DFT results

When RbSbTe₂ (space group #166) is calculated with DFT-HSE06, the calculated energy gap is 1.13 eV.
When CuSe₂Br (space group #14) is calculated with r2SCAN+rVV10, the maximum eigenvalue of the hole effective-mass tensor is 7.18 m₀, the splitting between the top two valence bands at the VBM is 0.09 eV, the minimum energy separation to the next conduction band for states near the CBM is 0.02 eV, the closest approach in energy of the top valence band to the next lower band around the VBM is 0.00 eV, the lightest in-plane hole effective mass is 0.92 m₀ and the ratio of largest to smallest in-plane hole effective mass is 1.7.
We ran DFT-HSE06 on Mg₃P₂ (space group #164) and found that its mean atomic volume is 19.4 Å3/atom. As measured, Mg3P2 (Pn-3m) has a volume of 20.75 Å³/atom (diffraction).
When KPdH2 (space group P4/mmm) is calculated with r2SCAN+rVV10, the magnetic moment is 0.00 μ_B/atom.
We ran DFT-r2SCAN on CoNb₄Ge (space group #97) and found that its magnetic moment is 0.00 μ_B/atom.
When Cu₂Ca₂Cl (space group #194) is calculated with r2SCAN+rVV10, the E_f is -0.87 eV atom⁻¹.
When GaTa₃B₄ (space group #187) is calculated with DFT-r2SCAN, the logarithmic average phonon frequency ω_log in r2SCAN is 26.4 meV, the intrinsic London penetration depth calculated with r²SCAN is 39 nm, the intrinsic coherence length ξ0 from r²SCAN is 827 nm and the electron–phonon coupling constant times mean square phonon energy in r2SCAN is 888 meV².
We ran G0W0 with spin-orbit coupling on Tl₃AsO₄ (space group #173) and found that its calculated energy gap is 4.14 eV.
When PbBiTe (space group P3m1) is calculated with r2SCAN+rVV10, the calculated energy gap is 0.00 eV.
We ran DFT-HSE06 on NbBiO₄ (space group #15) and found that its calculated energy gap is 3.68 eV. In experiments on NbBiO4 (Pnna), the optical gap is 3.08 eV (at an unstated temperature, by diffuse reflectance, on a polycrystal).
We ran r2SCAN+rVV10 on Ca2Hg (space group Pnma) and found that its mean atomic volume is 30.6 Å3/atom.
When Y₂CaTe₄ (space group #227) is calculated with r2SCAN+rVV10, the electron Fröhlich coupling constant α is 1.38, the electron Fröhlich polaron binding energy E_pol is 32.9 meV, the hole Fröhlich coupling constant α is 2.09, the hole Fröhlich polaron binding energy E_pol is 50.5 meV, the average energy of the polar LO modes is 23 meV and the zero-frequency permittivity ε(0) used in polaron modelling is 11.9.
When PtPbF₈ (space group #1) is calculated with DFT-r2SCAN, the E_f is -1.72 eV atom⁻¹.
When InZrSc₂ (space group #123) is calculated with DFT-r2SCAN, the E_f is -0.32 eV atom⁻¹.
We ran r2SCAN+rVV10 on BeN₃Cl (space group #13) (species: H2O) and found that its energy released on H₂O uptake is 3.05 eV per molecule and its relative mass taken up as H₂O in the first step is 10.4 %.
When NiCdF₆ (space group #149) (temperature: 300) is calculated with Boltzmann equation in r2SCAN+U, the directionally averaged lattice thermal conductivity κL at 300 K from the r2SCAN phonon BTE is 2.41 W m⁻¹ K⁻¹.
We ran DD-r2SCANH with spin-orbit coupling on RbAu(SeO4)2 (space group C2/m) and found that its calculated energy gap is 4.70 eV.
When KSbS₂ (space group #14) is calculated with r2SCAN+rVV10, the magnetic moment is 0.00 μ_B/atom.
When CuPd₂Ca₂ (space group #71) is calculated with DFT-r2SCAN, the mean atomic volume is 20.5 Å3/atom.
We ran DFT-r2SCAN on MgCo3SiB (space group P-62m) (no spin) and found that its density ρ is 6.45 g/cc, its crystal binding energy relative to isolated atoms is 4.75 eV atom⁻¹ and its total density of states (TDOS) at EF is 0.22 per eV per atom.
When NaNH2 (space group Ama2) is calculated with r2SCAN+rVV10, the magnetic moment is 0.00 μ_B/atom.
When hexagonal GeSb2Te4 (space group R-3m) (start: r²SCAN) is calculated with derived from G0W0@r2SCAN, the calculated absolute difference between the G0W0 band gap and 0.8 eV is 0.25 eV.
We ran a calculation of effective masses (r2SCAN on HSE06's structure, without spin-orbit coupling) on Ca₆Ge₂Se₃S₅ (space group #160) and found that its average effective mass of holes is 0.23 m₀, its m*_DOS,e is 0.24 m₀, its electron effective mass in the lightest direction is 0.18 m₀, its electron effective mass in the heaviest direction is 0.31 m₀, its energy separation to the next conduction band at the CBM is 0.47 eV and its hole DOS mass is 0.22 m₀.
We ran Boltzmann equation in PET-MAD, on a structure that the potential relaxed and DFT didn't on PaLa₂KO₆ (space group #164) (temperature: 300) and found that its coherence (tunnelling) conductivity normalised to total κL at 300 K (BTE, MLIP force constants) is 19 % and its Λ50 at 300 K (phonon BTE, MLIP) is 7.8 nm.
We ran DFT-r2SCAN on ZnThSi (space group #194) and found that its magnetic moment is 0.00 μ_B/atom.
We ran DFT-r2SCAN on Li₅OBr₃ (space group #123) and found that its density ρ is 3.18 g/cc and its crystal binding energy relative to isolated atoms is 3.37 eV atom⁻¹.
When CaO₂ (space group #64) is calculated with DFT-r2SCAN, the magnetic moment is 0.00 μ_B/atom.
We ran DFT-HSE06 on Mo₂ScLiO₈ (space group #164) and found that its calculated Eg^dir is 5.22 eV.
We ran r2SCAN, of the electrons alone, at long wavelengths on C₂HN₃ (space group #9) and found that its optical refractive index is 2.193 and its Δn is 0.026.
We ran r2SCAN+rVV10 on LaLi₂GeN₂ (space group #11) and found that its E_f is -0.83 eV atom⁻¹.
When zinc-blende GeSi (space group F-43m) is calculated with r2SCAN+rVV10, the magnetic moment is 0.00 μ_B/atom.
We ran r2SCAN, for the best-conducting or the mean polarisation on 3R-NbSe2 (space group R3m) (wavelength: 633, thickness: 10) and found that its lowest plasmon resonance energy (max-conductivity or avg. polarization) is 0.94 eV and its photon energy at which the imaginary part of the interband dielectric function reaches 1 (highest-conductivity polarization or polarization average) is 0.48 eV.